DFT results

At the MACE-MPA-0 (machine-learned potential) level, CaRh2O6 (P-31m) shows an elastic constant C44 of 31.00 GPa, a Poisson's ratio (Hill average) of 0.323, a longitudinal speed of sound in a polycrystal of 5.458 km/s, a transverse speed of sound in a polycrystal of 2.792 km/s and an elastic Debye temperature of 393.7 K.

According to HSE06, ScCo2Sn (Fm-3m) (at 20 GPa) (remark: without LO-TO splitting) has a highest zone-center phonon frequency of 308 cm-1.

At the PET-OMAD-S (machine-learned potential) level, Li3Lu2ScPt3Si3 (Imm2) shows a shear modulus (Hill average) of 37.16 GPa, a Young's modulus (Hill average) of 101.2 GPa, a Poisson's ratio (Hill average) of 0.362, a longitudinal speed of sound in a polycrystal of 4.199 km/s, a transverse speed of sound in a polycrystal of 1.951 km/s and an elastic Debye temperature of 263.0 K.

At the PBEsol level, HfCuGeSi (P4/nmm) shows a volume of 15.3 Å³/atom.

At the PBEsol level, Co4Mn3Fe (Im-3m) shows a volume of 11.1 Å³/atom.

At the r²SCAN level, Be2AsN3 (Cmc21) (10 GPa) shows a lowest optical phonon at the zone centre (negative if imaginary) of 220.7 cm⁻¹, a mean electronic relative permittivity of 4.852 and a long-wavelength refractive index (mean over directions) of 2.203.

At the HSE06 level, B20 CoSi (under uniaxial strain of +1.5% in the [111] direction) shows a computed band gap of 0.00 eV.

According to PBEsol, AgTeO (P1) (-2% equibiaxial strain in (001)) has a volume of 19.1 Å³/atom.

At the r²SCAN+SOC level, Ti2Mo (I4/mmm) shows a density of states within about 0.2 eV of the Fermi level of 1.529 states/eV per atom.

At the HISS level, HfTi2Fe6Sn3 (Immm) shows a computed band gap of 2.21 eV.

According to HSE06, Ta2NbAu (P4/mmm) has a density of states within about 0.2 eV of the Fermi level of 0.685 states/eV per atom, a mean Fermi velocity of 4.535 10⁵ m/s, a shear modulus (Hill average) of 61.89 GPa, a Young's modulus (Hill average) of 168.4 GPa, an elastic constant C11 of 282.2 GPa and an elastic constant C12 of 181.2 GPa.

At the PBEsol level, InAl3P2As2 (P-4m2) shows a lowest optical phonon at the zone centre (negative if imaginary) of 56.48 cm⁻¹, a mean lattice thermal conductivity at 300 K of 16.41 W/(m K), a lattice thermal conductivity across the c axis at 300 K of 19.69 W/(m K), a lattice thermal conductivity along the c axis at 300 K of 9.859 W/(m K) and a mean lattice thermal conductivity at 300 K with a single isotope of each element of 16.43 W/(m K).

At the HSE06 level, AgNb3O8 (C2/c) (remark: without LO-TO splitting) shows a highest zone-center phonon frequency of 917 cm-1.

At the r²SCAN level, BaZrO3 (I4/mcm) (-1.5% biaxial strain in the (001) plane) shows a volume of 14.6 Å³/atom. In experiments on unstrained BaZrO3 (Pm-3m), the volume is 14.73 Å³/atom (diffraction).

At the r²SCAN level, La3In2Ga (P-3m1) shows a lattice constant a of 5.506 Å, a lattice constant c of 6.767 Å, a density of 6.694 g/cm³, a mean distance to the nearest neighbour of 3.341 Å, a shortest distance from Ga to its first shell of neighbours of 3.336 Å and a longest distance from Ga to its first shell of neighbours of 3.384 Å.

According to r²SCAN, La3SnC (I4mm) (remark: doubtful: it relaxed to a cell whose proportions differ from the given one's by over 8%) has a density of states within about 0.2 eV of the Fermi level of 0.664 states/eV per atom.

According to HSE06, TiRuAl6 (P4/mmm) has a density of states within about 0.2 eV of the Fermi level of 0.321 states/eV per atom, a shear modulus (Hill average) of 81.54 GPa, a Young's modulus (Hill average) of 203.2 GPa, an elastic constant C11 of 233.3 GPa, an elastic constant C12 of 76.06 GPa and an elastic constant C13 of 93.00 GPa.

At the AM05 level, Pd2AuZn3 (P4/mmm) (5 GPa) shows a volume of 13.8 Å³/atom.

At the HSE06 level, Cu2SnTe3 (Imm2) (-0.8% biaxial strain in the (001) plane) shows a volume of 28.8 Å³/atom.

At the r²SCAN level, TiNb5W2Al4 (I4mm) (+3.6% shear strain between [110] and [001]) (remark: without LO-TO splitting) shows a highest zone-center phonon frequency of 339 cm-1.

According to PET-OMat-S (machine-learned potential), AgSiP (R3m) has a formation energy of -0.06 eV/atom.

At the HSE06 level, Li4Cl3Br (Pm-3m) (+2.4% equibiaxial strain in (001)) shows a computed band gap of 7.09 eV.

At the PET-MAD-S 1.6 (machine-learned potential) level, Sn6S3Te2Se (Cm) shows a transverse speed of sound in a polycrystal of 1.682 km/s and an elastic Debye temperature of 182.0 K.

According to PBEsol, Mg4ZnO5 (I4/m) (+1% biaxial strain in the (100) plane) has a lowest optical phonon at the zone centre (negative if imaginary) of 183.5 cm⁻¹, a mean lattice thermal conductivity at 300 K of 15.22 W/(m K), a lattice thermal conductivity across the c axis at 300 K of 15.24 W/(m K), a lattice thermal conductivity along the c axis at 300 K of 15.19 W/(m K) and a mean lattice thermal conductivity at 300 K with a single isotope of each element of 15.63 W/(m K).

At the HSE06 level, SrPbTi2SnO8 (Cm) shows a mean distance from the Pb site to its 6 nearest neighbours of 2.596 Å.

At the HSE06 level, Lu3LiAl2 (P4/mmm) shows a density of states within about 0.2 eV of the Fermi level of 0.372 states/eV per atom.

At the r²SCAN level, Cd5S2Se3 (R3m) (-1% biaxial strain in the (0001) plane) shows a computed smallest direct gap of 1.043 eV.

At the HSE06 level, BaCaCdO3 (Cmcm) shows a computed band gap of 3.44 eV.

At the PET-OMAD-S (machine-learned potential) level, Sn5C3 (R3m) shows a volume of 19.9 Å³/atom.

At the LDA level, Nb6PtAl (Pm-3) shows a computed band gap of 0.00 eV.

According to SevenNet-l3i5+D3(BJ) (machine-learned potential), Sc2Se2O6ClF (Pm) has a volume of 16.5 Å³/atom.

According to HSE06, chalcopyrite AgInSe2 (I-42d) (+0.5% biaxial strain in the (110) plane) has a strain normal to the (110) plane of -0.487 %.